Calculated properties

crystal; space group; case; measured; functional; remark; result
CaF2; Fm-3m; +4.5% biaxial strain in the (001) plane; unstrained CaF2 (Fm-3m): band gap 12.0 eV; PBE+D3(BJ); -; computed bandgap energy 6.69 eV
rock-salt SrTe; Fm-3m; -; -; GGA-PBE; -; formation energy from the elements -1.75 eV atom⁻¹
V₃N; P6₃22; same cell size and shape as Ni₃N; -; GGA-PBE; -; DOS near EF (about ±0.2 eV) 1.079 states/eV per atom
LuCu2Si2; I4/mmm; -; -; PET-OMAD-S (machine-learned potential); without LO-TO splitting; top zone-centre optical mode 473 1/cm
alpha-germanium monotelluride; -; under biaxial strain of +1.2% in the (0001) plane; -; LDA; -; computed lowest direct bandgap 0.459 eV
LiSnP; P4/nmm; -; -; r2SCAN+D3(BJ); doubtful: it includes the strain energy of another functional's geometry; formation energy from the elements -0.10 eV atom⁻¹
LiMg7; P-6m2; -; -; GGA-PBEsol; -; formation energy from the elements -0.02 eV atom⁻¹
zinc silicon nitride; P3m1; at 1.5 GPa; -; GGA-PBEsol; -; "softest optical mode frequency at q = 0 (negative if unstable) 161.3 1/cm; lattice thermal conductivity (κxx + κyy + κzz)/3 at room temperature 66.65 W/m·K; 300 K lattice thermal conductivity (LTC) transverse to the c axis 73.36 W/m·K; lattice thermal conductivity κL along c at room temperature 53.24 W/m·K; average κL at room temperature (isotopically pure) 77.64 W/m·K"
In2AlAs2Sb; I-4m2; -; -; LDA; -; average volume per atom 27.6 Å³ per atom
TiSnS4; I-4; -; -; GGA-PBEsol; -; conduction-band effective mass 0.65 m₀
Rh₄Al₃Zn; Im3̄m; -; -; WC; doubtful: it includes the strain energy of another functional's geometry; energy of mixing ΔE_mix (reference states: RhZn and RhAl, both in space group Pm3̄m) -45.40 meV/atom
ordered RbBr₀.₇₅Cl₀.₂₅; Pm3̄m; -; -; PET-OMAD-S (machine-learned potential); -; "isotropic aggregate VS 1.496 km s⁻¹; elastic Debye temperature θD 146.5 K"